Cu2TlKBr2Cl2 (C2)
functional: DD-RSH-CAM
computed band gap: 5.5 eV

GaAl4N5 (Immm)
functional: r2SCAN
lattice constant a: 2.882 Å
lattice constant b: 4.076 Å
lattice constant c: 14.42 Å
density: 4.856 g/cm³
mean distance to the nearest neighbour: 2.021 Å
shortest distance from Ga to its first shell of neighbours: 2.038 Å

Al2InP2As (I-4m2), uniaxially strained by -1.2% along [110]
functional: r2SCAN
mean transverse strain: 0.409 %

Pb7Sn3 (C2/m)
functional: PET-OMAD-S (machine-learned potential)
volume: 29 Å³/atom

LiN3 (I4/mcm)
functional: DD-RSH-CAM
computed band gap: 6.4 eV

Li2RbCsTe2 (P4mm)
functional: SG4
volume: 33 Å³/atom

Ga2MgGeN4 (I-42m)
functional: PBEsol
mean electron mass: 0.19 m_e

AgHf (Pmma)
functional: r2SCAN
volume: 19 Å³/atom

Zr6HfAl (P-6m2), on the lattice of Ti6HfAl
functional: TM
density of states within about 0.2 eV of the Fermi level: 0.595 states/eV per atom

Y2O2BrI (P4mm), +2.25% shear strain between [110] and [001]
functional: HSE06+D3
computed smallest direct gap: 4.835 eV
energy relative to the unstrained cell: 0.282 meV/atom
shear stress: 0.175 GPa

Pd2RbK3O4 (Cm)
functional: r2SCAN
volume: 17 Å³/atom

cadmium selenide (R3m)
functional: LDA
volume: 28 Å³/atom
measured: CdSe (P63mc): volume 28.05 Å³/atom (diffraction)

ZnAgCsTe2 (I-4m2)
functional: HSE06
computed band gap: 1.5 eV

BiSbOS2 (P4/nmm), biaxially strained by -3% in the (001) plane
functional: r²SCAN+D3(BJ)
energy relative to the unstrained cell: 26.00 meV/atom
mean in-plane stress, positive in tension: -7.001 GPa

NbTaTi2C4 (P2/m)
functional: OFR2
computed band gap: 0.0 eV

Zn6SeS5 (P31m)
functional: PET-OMat-S (machine-learned potential)
volume: 21 Å³/atom

RbCsMgBr2Cl2 (I4mm)
functional: BLYP
remark: doubtful: it includes the strain energy of another functional's geometry
energy of formation: -1.9 eV/atom

CH5NO2 (Pc), P = 1 GPa
functional: r²SCAN+D3(BJ)
volume: 8 Å³/atom

Mg3Ir2Rh (P4/mmm)
functional: r2SCAN
lowest optical phonon at the zone centre (negative if imaginary): 92.36 cm⁻¹

Hg2Mn2MgTe5 (Imm2), constrained to the MgCd2Hg2Te5 lattice
functional: r²SCAN+rVV10
computed band gap: 0.5 eV

CsBaBr3 (Pnma)
functional: HSE06
lowest optical phonon at the zone centre (negative if imaginary): 16.17 cm⁻¹

YKS2 (R-3m), biaxially strained by +2% in the (11-20) plane
functional: HSE06
remark: without LO-TO splitting
top optical phonon: 268 cm-1

AlCu3 (I4/mmm)
functional: SG4
density of states within about 0.2 eV of the Fermi level: 0.312 states/eV per atom
mean Fermi velocity: 9.574 10⁵ m/s

Ga3Y6In2Si (I4mm)
functional: HSE12+SOC
computed band gap: 0.0 eV